Computed values

1. rhombohedral Fe3 O6 Te1 (space group No. 146), +0.75% uniaxial strain parallel to [0001]: SevenNet-0 (machine-learned potential) volume per atom 11.6 Å3/atom
2. rhombohedral K1 O3 P1 (space group No. 160), under an applied pressure of 2 GPa: PBEsol volume per atom 15.1 Å3/atom [measured: K1 O3 P1 (Pnma) at ambient pressure: volume = 17.11 Å³/atom (diffraction)]
3. trigonal Al2 C4 Hf3 Nb3 (space group No. 156), under an applied pressure of 8 GPa: PBEsol volume per atom 13.5 Å3/atom
4. monoclinic O5 Sn1 W1 (space group No. 6), -1.5% (001) biaxial strain: PBEsol volume per atom 13.3 Å3/atom
5. tetragonal C8 Hf5 Nb3 (space group No. 123), +0.75% (100) biaxial strain: PBEsol volume per atom 11.9 Å3/atom
6. wurtzite GaP (space group No. 186), +2% (10-10) biaxial strain: PBEsol volume per atom 20.7 Å3/atom [measured: unstrained GaP (F-43m): volume = 20.24 Å³/atom (diffraction)]
7. cubic Cl6 Cs4 Zn1 (space group No. 229), under an applied pressure of 4.5 GPa: PBE volume per atom 34.2 Å3/atom
8. monoclinic Co1 Pt3 Si4 (space group No. 11), +1% (010) biaxial strain: LDA volume per atom 13.9 Å3/atom